formula & space group & case & functional & calculated band gap [eV] & measured \\
\hline
ZrTiO4 & P2/c & (001) surface, 10.3 Å film & r2SCAN & 2.72 & bulk ZrTiO4 (alloy, Pbcn): band gap = 3.65 eV (diffuse reflectance at room temperature) \\
Ga2Se3 & - & (010) film, about 12 Å thick, with S for the outermost Se & PBEsol & 1.29 & - \\
C11b Ti$_2$Pd & - & (100) surface, slab thickness = 7.7 Å & PBEsol & 0.00 & - \\
rock-salt scandium mononitride & - & - & HSE03 & 0.76 & band gap = 0.9 eV \\
orthorhombic Zn$_3$O$_2$S & Imm2, orthorhombic & (100) surface, slab thickness = 3.5 Å & HSE06@PBE & 4.07 & - \\
trigonal Al$_2$GaP$_2$As & P3m1, trigonal & (11$\bar{2}$0) surface, slab thickness = 3.9 Å & SCAN & 2.27 & - \\
ZnSnI$_2$Br$_4$ & - & 2D sheet & HSE06@PBE & 2.52 & - \\
trigonal ordered Hf$_{0.75}$Zr$_{0.25}$SSe & P3m1, trigonal & 2D sheet, N = 2 layers & HSE06@PBE & 1.44 & - \\
hexagonal Ca$_2$SbBr & P$\bar{6}$m2, hexagonal & (11$\bar{2}$0) surface, slab thickness = 10.6 Å & HSE06@PBE & 2.11 & - \\
rhombohedral yttrium(III) oxide & R$\bar{3}$c, rhombohedral & (0001) surface, slab thickness = 5.0 Å & PBEsol & 2.13 & bulk Y2O3 (cubic, Ia-3): band gap = 5.6 eV \\
trigonal ordered Ga$_{0.5}$Al$_{0.5}$N & P3m1, trigonal & (11$\bar{2}$0) surface, slab thickness = 4.7 Å & PBE & 1.65 & - \\
orthorhombic tellurium(VI) oxide & Pnma, orthorhombic & - & HSE06@PBE & 2.30 & TeO3 (R-3c): band gap = 3.1 eV (reanalysis of a published diffuse reflectance spectrum) \\
CsCl-type caesium iodide & Pm$\bar{3}$m, cubic & (110) surface, slab thickness = 13.2 Å & HSE06@PBE & 4.24 & bulk CsI (Pm-3m): band gap = 6.2 eV \\
rhombohedral ordered In$_{0.5}$Ga$_{0.5}$S & R3m, rhombohedral & 2D sheet, N = 3 layers & r2SCAN+D3(BJ) & 1.40 & - \\
orthorhombic InSnO$_3$I & Pmmm, orthorhombic & - & PBE & 0.00 & - \\
Zr$_4$PtZn & - & (100)-oriented film, ~11 Å slab cut parallel to {001} of the tetragonal parent structure, with Ta occupying the outermost Zr sites & LDA & 0.00 & - \\